Simulation summary

formula, space group, system, theory, remark, result, experiment
cubic Ti₃PtN, "Pm3̄m, No. 221", -, HSE06, without LO-TO splitting, maximum zone-center phonon frequency (no LO-TO splitting) 689 cm-1, -
orthorhombic PdNi₂AgSn₂, "Cmmm, No. 65", "+2.4% biaxial strain in the (100) plane, other dimensions held", PET-OMat-S (machine-learned potential), without LO-TO splitting, maximum zone-center phonon frequency (no LO-TO splitting) 209 cm-1, -
triclinic Au₂InScSe₃S, "P1, No. 1", -, HSE12s, -, calculated band gap 1.7 eV, -
tetragonal PtNiAgAl₃, "P4mm, No. 99", -, HSE06, -, electronic DOS in a window of about ±0.4 eV centered on the Fermi energy 0.246 states/eV per atom, -
Ta2O5, Cmmm, +3% shear strain between [001] and [100], DSH, -, calculated direct band gap 5.196 eV, "unstrained Ta2O5 (Amm2): band gap 4.0 eV (powder, diffuse reflectance)"
orthorhombic SnSTe, "I2₁2₁2₁, No. 24", "-3% uniaxial strain along [100], other dimensions held", DD-RSH-CAM+SOC, -, calculated direct band gap 2.051 eV, -
tetragonal LaPd₄In₂, "I4/mmm, No. 139", -, r2SCAN, -, lattice parameter a 6.849 Å; c lattice constant 5.750 Å; crystallographic density Dx 9.779 g/cm^3; average nearest-neighbor distance 2.805 Å, -
tetragonal YScGa₂N₄, "P4mm, No. 99", -, LC-ωPBE, without LO-TO splitting, maximum zone-center phonon frequency (no LO-TO splitting) 864 cm-1, -
cubic TaV₃C₄, "Pm3̄m, No. 221", -, r2SCAN+rVV10, -, electronic DOS in a window of about ±0.4 eV centered on the Fermi energy 0.521 states/eV per atom, -
rhombohedral CdSiF₆, "R3̄, No. 148", -, SG4, -, cell volume per atom 13 A^3/atom, -
rhombohedral CaScSeS, "R3m, No. 160", -, PBEsol, -, enthalpy of formation -2.0 eV per atom, -
tetragonal Co₄Ni₃Pt₃Cu₂, "I4/mmm, No. 139", -, mTASK, -, electronic DOS in a window of about ±0.4 eV centered on the Fermi energy 0.714 states/eV per atom; spin polarisation in the vicinity of the Fermi level -66.19 %; maximum spin magnetic moment on a single atom 2.231 μ_B, -
orthorhombic tridymite (silicon(IV) oxide), "C222₁, No. 20", -, HSE06+BSE, -, lowest direct exciton binding energy 1.332 eV; index of refraction n at a wavelength of 589 nm accounting for electron-hole attraction 1.527, "SiO2 (amorphous): refractive index 1.46 (infrared); SiO2 (α-quartz, P3121): exciton binding energy 0.6 eV (single crystal, approximate, absorption edge minus first exciton peak)"
CoCu5, P4/mmm, -, MEAM (force field), -, cell volume per atom 12 A^3/atom, -
rhombohedral Sr₂AuO₂Cl, "R3̄m, No. 166", -, PBEsol, doubtful, directionally averaged hole effective mass (harmonic mean) 5.644 m0, -
rhombohedral LiAgPb₂I₆, "R3, No. 146", at 6 GPa, mBEEF, -, calculated band gap 2.8 eV, -